DFT results

Ti3VO6 (Pm, monoclinic), -1% uniaxial strain along [010] | GGA-PBEsol | net magnetic moment μ: 0.01 μB/atom
Cs2Sc2SO3 (R-3m) | DFT-LDA | lowest optical-branch frequency at the BZ center (negative for an imaginary mode): -159.4 1/cm
zinc-blende GeC (F-43m), +1% biaxial strain in the (001) plane | revPBE+D3(BJ) | theoretical Eg (direct): 3.956 eV
In3Ga3AsSb5 (Cm, monoclinic) | GGA-PBE | E_f: -0.16 eV per atom
Cu2GaAlSe4 (I-4, tetragonal), -1% uniaxial strain along [001] | GGA-PBE | orientationally averaged effective hole mass (harmonic average): 0.187 mₑ
wurtzite cadmium sulphide, +6.75% shear strain between [0001] and [1-100] | PBE+D3 | lowest optical-branch frequency at the BZ center (negative for an imaginary mode): 38.92 1/cm
SnGeO4 (Pmn21), -3% biaxial strain in the (010) plane | SevenNet-0+D3(BJ) (machine-learned potential) | strain energy Es: 16.51 meV per atom | mean biaxial stress (tension positive): -8.060 GPa
Ca2TiZrO6 (P4/mmm, tetragonal), at 4 GPa | HSE06 hybrid DFT | theoretical E_gap: 3.95 eV
HfZrTiN3 (C2/m) | r2SCAN meta-GGA | a: 12.00 angstrom | lattice parameter b: 3.096 angstrom | c lattice constant: 7.553 angstrom | crystal density: 8.978 g/cm³ | mean nearest-neighbour distance: 2.195 angstrom | conventional unit cell angle β: 108.5 degrees
Cd2ZnS2Se (Imm2, orthorhombic), -2.4% biaxial strain in the (010) plane, other dimensions held | GGA-PBEsol | theoretical Eg (direct): 0.957 eV
AuIn2 (C2/m, monoclinic), on the lattice of CuIn2 | GGA-PBEsol | mean nearest-neighbour distance: 2.757 angstrom | Au-site bond length averaged over the 6 nearest neighbours: 2.764 angstrom
ZnCdAl4O8 (F-43m, cubic) | GGA-PBEsol | a: 8.256 angstrom | crystal density: 4.884 g/cm³ | mean nearest-neighbour distance: 1.940 angstrom
AgCuAl3 (Cm), +2.4% uniaxial strain along [100] | DFT-LDA | average volume per atom: 14.8 Å³ per atom
RuCoAl2 (P4/mmm, tetragonal) | MACE-MPA-0 (machine-learned potential) | average volume per atom: 12.7 Å³ per atom
Pb5HgSe5Te (P3m1, trigonal) | LAK | near-Fermi-level density of states (DOS, window half-width ≈ 0.4 eV): 0.043 states/eV per atom
MgZn2O3 (Cmc21, orthorhombic) | GGA-PBEsol | theoretical E_gap: 1.48 eV [experiment: MgZn2O3 (alloy, P63mc): band gap = 3.99 eV (film, optical transmission)]
WSSe, sheet | PET-MAD-S 1.6 (machine-learned potential) (remark: without LO-TO splitting) | highest phonon wavenumber at q = 0 (without LO–TO splitting): 405 1/cm
LaCrGe3 (P63/mmc, hexagonal) | SCAN | net magnetic moment μ: 0.35 μB/atom [experiment: saturation moment per atom = 0.25 μB (hexagonal)]
PrPd2Sb2 (I4/mmm, tetragonal), on the lattice of PrNi2Sb2 | r2SCAN meta-GGA | net magnetic moment μ: 0.46 μB/atom
bismuth monoiodide (Fm-3m, cubic) | DFT-LDA | near-Fermi-level density of states (DOS, window half-width ≈ 0.2 eV): 0.779 states/eV per atom | ⟨vF⟩: 11.19 10⁵ m/s | energy relative to the C2/m phase: 510.8 meV per atom
CoCuAl (P3m1, trigonal) | GGA-PBEsol | density of states at the Fermi level: 0.851 states/eV per atom | ⟨vF⟩: 2.538 10⁵ m/s | spin polarization around the Fermi energy: -51.80 % | maximum local spin moment: 1.134 Bohr magnetons
TiGeC2 (P3m1, trigonal) | GGA-PBE | orientationally averaged effective hole mass (harmonic average): 1.304 mₑ
IrPt2NiSi4 (Pm, monoclinic), -1.5% biaxial strain in the (001) plane | GGA-PBEsol | average volume per atom: 13.8 Å³ per atom
Al3B4N7 (Cm), at 8 GPa | r2SCAN+rVV10 | orientationally averaged effective hole mass (harmonic average): 1.056 mₑ
LiAsBr4 (C2/m, monoclinic) | PBE+D3(BJ) (remark: without LO-TO splitting) | highest phonon wavenumber at q = 0 (without LO–TO splitting): 288 1/cm
TaNbO4 (Pmmm, orthorhombic) | r2SCAN meta-GGA | E_f: -2.82 eV per atom
WCS (C2/m, monoclinic), at 10 GPa | GGA-PBE | theoretical E_gap: 0.00 eV
GeSi7 (Amm2, orthorhombic), +1% biaxial strain in the (100) plane | GFN1-xTB (tight binding) (remark: doubtful: the gap is so narrow that the bands may be inverted) | orientationally averaged effective hole mass (harmonic average): 0.280 mₑ
Mg6S3Se2Te (P3m1, trigonal) | GGA-PBE | E_f: -1.25 eV per atom
YInTe2Cl2, two-dimensional (2D) nanosheet, +2.4% biaxial strain in its plane | GGA-PBE (remark: doubtful) | valence band maximum below the vacuum level: 5.86 eV
Ni2Ge3 (P-3m1, trigonal) | GGA-PBE | average volume per atom: 15.2 Å³ per atom
Cs4WTeO6 (P3, trigonal) | GGA-PBE | orientationally averaged effective hole mass (harmonic average): 1.811 mₑ